crystal	space group	case	functional	remark	volume [Å³ per atom]	expt.
Li4SiGeS6	Cm	-1.5% biaxial strain in the (001) plane	PET-MAD-S 1.6 (machine-learned potential)	-	19	-
orthorhombic Nb11Ru	Immm	uniaxially strained by +3% along [010]	GFN1-xTB (tight binding)	-	19	-
Ta2Se3	P21/m	+1% uniaxial strain along [100]	HSE06 hybrid DFT	-	20	-
rhombohedral CoFe4Sn2	R-3m	P = 6 GPa	DFT (PBEsol)	-	13	-
monoclinic CaI4K2	C2/m	-	DFT (PBEsol)	-	41	-
monoclinic Co2Fe3Ti2	Cm	-	DFT (PBEsol)	doubtful	12	-
monoclinic S4SeSr6Te	C2/m	-	r2SCAN meta-GGA	-	30	-
1T-PdSe2	P-3m1	uniaxially strained by -1% along [1-100]	WC	-	20	unstrained PdSe2 (Pbca): volume = 21.20 Å³/atom (diffraction)
trigonal Al6AsN2P3	P3m1	P = 2 GPa	GAM	-	17	-
monoclinic Bi2Se3Sn3Te3	C2/m	(010) in-plane biaxial strain of +1%	DFT (PBEsol)	-	31	-
monoclinic Ga3Ni2Y2	C2/m	-	SevenNet-l3i5 (machine-learned potential)	-	18	-
Al4P2AsSb	P3m1	-	DFT-LDA	-	22	-
monoclinic Al3CeIn5Pd2	Cm	-	DFT (PBEsol)	-	21	-
monoclinic MoPtSe2Te2	Cm	-	rev-vdW-DF2	-	23	-
monoclinic Cu2S3Si	-	-	PET-OMat-S+D3(BJ) (machine-learned potential)	-	17	-
triclinic C2H8ClNOGe	P-1	P = 1.5 GPa	HSE06+D3	-	10	-
orthorhombic Ga2MgN4Sn	Pmm2	uniaxially strained by -3.6% along [010]	SevenNet-l3i5 (machine-learned potential)	-	13	-
triclinic C23H11F5O2S2	P-1	P = 0.5 GPa	HSE06+D3(BJ)	doubtful: the cell isn't fully relaxed	10	C23H11F5O2S2 (P-1) at ambient pressure: volume = 11.21 Å³/atom (293 K, diffraction)
orthorhombic MoSi2	Pnma	-	DFT-LDA	-	14	MoSi2 (I4/mmm): volume = 13.42 Å³/atom (diffraction)
triclinic C28H12F4N4O2S2	P-1	P = 4 GPa	HSE06+D3	-	9	C28H12F4N4O2S2 (P-1) at ambient pressure: volume = 11.58 Å³/atom (298 K, diffraction)
Cs2Ag2ZrSe4	C2	-	PET-MAD-S 1.6+D3(BJ) (machine-learned potential)	-	31	-
C9H3BCl4F2N2	P-1	at 3 GPa	HSE06+D3(BJ)	-	12	C9H3BCl4F2N2 (P-1) at ambient pressure: volume = 13.74 Å³/atom (90 K, diffraction)
hexagonal CoHf6Se2	P-62m	uniaxially strained by +1.6% along [1-100]	DFT (PBEsol)	-	18	-
tetragonal Ba2GaNbO6	P4/mmm	uniaxially strained by -2.4% along [100]	HSE06 hybrid DFT	-	13	-